CrWN2 in Cm, -2.25% biaxial strain in the (001) plane, other dimensions held / TM / density of states N(E) averaged over approximately EF ± 0.4 eV: 0.419 states/eV per atom / largest single-site spin moment (m_max): 2.159 μ_B
UMn₂Ge₂ in I4/mmm / PBEsol / a: 3.857 Å / c lattice constant: 10.63 Å / crystal density: 10.35 g/cm³ / average nearest-neighbor distance ⟨dNN⟩: 2.512 Å / shortest bond length from Mn to its first coordination sphere: 2.390 Å / maximum distance from Mn to its first-shell neighbors: 2.390 Å; vs expt.: a = 3.993, c = 10.809 Å (ThCr2Si2-type tetragonal, powder, 300 K, X-ray diffraction)
LaLiIn₅ in P4/mmm / r2SCAN / second-order elastic constant C33: 89.40 GPa / second-order elastic constant C44: 25.31 GPa / Poisson's ratio (Voigt–Reuss–Hill average): 0.259 / polycrystalline P-wave velocity: 3.491 km/s / isotropic aggregate VS: 1.992 km/s / Debye temperature derived from elastic moduli: 224.0 K
Zr2PdAg3Al2 in P3m1 / MACE-MPA-0 (machine-learned potential) / lowest ω_opt(Γ) (< 0 if imaginary): 76.65 1/cm
KUCuS3 in Cmcm, +1.5% uniaxial strain along [001], other dimensions held / BEEF-vdW / net magnetization: 0.33 μB/atom
V₃NiS₆ in R3̄ / PBEsol / atomic volume: 14.7 Å³ per atom
Mo₃MnGa₂C₂ in P3m1 / r2SCAN / formation enthalpy: -0.16 eV atom⁻¹
Ba₂SnI₆ in R3̄m / rev-vdW-DF2 / atomic volume: 47.4 Å³ per atom
HgRhF₆ in R3̄ / HSE06 / calculated electronic band gap: 2.15 eV
ScInPbCl₆ in P312, lattice parameters set to ScInPbBr₆ values / PBEsol / harmonic mean of the directional hole effective masses: 1.547 m_e / shear modulus (VRH average): 1.71 GPa / isotropic Young's modulus in the Voigt–Reuss–Hill (VRH) scheme: 4.79 GPa / second-order elastic constant C11: 18.50 GPa / second-order elastic constant C12: 17.46 GPa
CuPS₃ in P1̄ / PET-MAD-S 1.6 (machine-learned potential) / bulk modulus B: 23 GPa
Mn₂AlB₂ MAB phase in Cmmm, +2.4% equibiaxial strain in (100) / HISS (remark: doubtful: the cells may be in different spin or electronic states, so their differences needn't come from the stated change) / atomic volume: 9.8 Å³ per atom; vs expt.: unstrained Mn2AlB2 (Cmmm): volume 9.35 Å³/atom (diffraction)
Mn2Co3Al in Cmmm / PET-OMat-S (machine-learned potential) / bulk modulus B: 194 GPa
CoPt in P4/nmm / r2SCAN (remark: without LO-TO splitting) / highest-frequency Γ mode without LO–TO splitting: 261 1/cm
Rb₄BeAsP in R3m / PBEsol / lowest ω_opt(Γ) (< 0 if imaginary): 38.27 1/cm
ScSi in Pnma / r²SCAN+SOC / density of states N(E) averaged over approximately EF ± 0.2 eV: 0.458 states/eV per atom
Ca₂MgRh₂ in Immm / r2SCAN / Debye temperature derived from elastic moduli: 298.9 K
Zr4IrPdP2 in Pm / OFR2 / density of states N(E) averaged over approximately EF ± 0.2 eV: 0.608 states/eV per atom
Na₆PO₅Br in F4̄3m / PBEsol / formation enthalpy: -1.92 eV atom⁻¹
In₃BP₄ in R3̄m, at 6 GPa / BEEF-vdW (remark: doubtful: the k-mesh, or the interpolation on it, may be too coarse) / density of states N(E) averaged over approximately EF ± 0.2 eV: 0.405 states/eV per atom
cubic TiC, +1% [110] uniaxial strain / LAK / density of states N(E) averaged over approximately EF ± 0.2 eV: 0.119 states/eV per atom
magnetite (Fe₃O₄) in Fd3̄m / PBEsol / net magnetization: 0.57 μB/atom; vs expt.: saturation moment per atom 0.586 μB (approximate)
Sr₂CaMgCu₄As₄ in C2/m / PET-OMat-S (machine-learned potential) / lowest ω_opt(Γ) (< 0 if imaginary): 63.69 1/cm
PSF3 in Pmn21, at 6 GPa / rev-vdW-DF2 / atomic volume: 14.2 Å³ per atom
CaInSn in P6₃/mmc, at 2 GPa / HSE06 / atomic volume: 25.8 Å³ per atom
LaHBrI in P3m1 / r²SCAN+D3(BJ) / atomic volume: 27.7 Å³ per atom
ordered Si₀.₇₅Ge₀.₂₅C in Amm2 / HSE06 / maximum distance from C to its first-shell neighbors: 1.990 Å
Pb2STe in R3m, -0.5% biaxial strain in the (0001) plane / r2SCAN / strain component in the direction normal to (0001): 0.530 %
ordered Ga₀.₄Sc₀.₆N in I4/mmm / PBEsol / atomic volume: 10.6 Å³ per atom
LuNiZn₄ in F4̄3m, lattice parameters set to LuRuZn₄ values / rMS-RPBEl / density of states N(E) averaged over approximately EF ± 0.2 eV: 0.597 states/eV per atom
Mn3Fe2Ni2 in Imm2, at 15 GPa / PET-OMat-S (machine-learned potential) / atomic volume: 10.0 Å³ per atom
BiNiO₃ in R3̄c / SCAN / density of states N(E) averaged over approximately EF ± 0.2 eV: 0.364 states/eV per atom